Calculated properties

thoreaulite (Ta2SnO6), uniaxial [010] strain of -1%
functional: DFT-HSE06
cell volume per atom: 13 Å^3/atom
expt.: unstrained Ta2SnO6 (Cc): volume = 12.85 Å³/atom (diffraction)

BiFeO3 (R-3c, No. 167)
functional: DFT-r2SCAN
cell volume per atom: 12 Å^3/atom
expt.: BiFeO3 (R3c): volume = 12.40 Å³/atom (10 K, diffraction)

SrTe3 (P-421m), at 0.5 GPa
functional: DFT (LDA)
cell volume per atom: 30 Å^3/atom

OsIn2 (Fddd, No. 70)
functional: DFT-PBEsol
cell volume per atom: 18 Å^3/atom

La2CoO4 (Cmce, No. 64), magnetic ordering: ferromagnetic
functional: DFT-PBEsol
cell volume per atom: 13 Å^3/atom
expt.: La2CoO4 (Cmce): volume = 13.50 Å³/atom (diffraction)

C14H4Te12 (P-1, No. 2), pressure: 1.5 GPa
functional: HSE06+D3(BJ)
cell volume per atom: 18 Å^3/atom

Pt2Ni2CoRu3 (I4mm)
functional: DFT-r2SCAN
cell volume per atom: 13 Å^3/atom

In2Al5As6Sb (R3m, No. 160), uniaxial [1-100] strain of +1.5%
functional: vdW-DF3-opt1
cell volume per atom: 25 Å^3/atom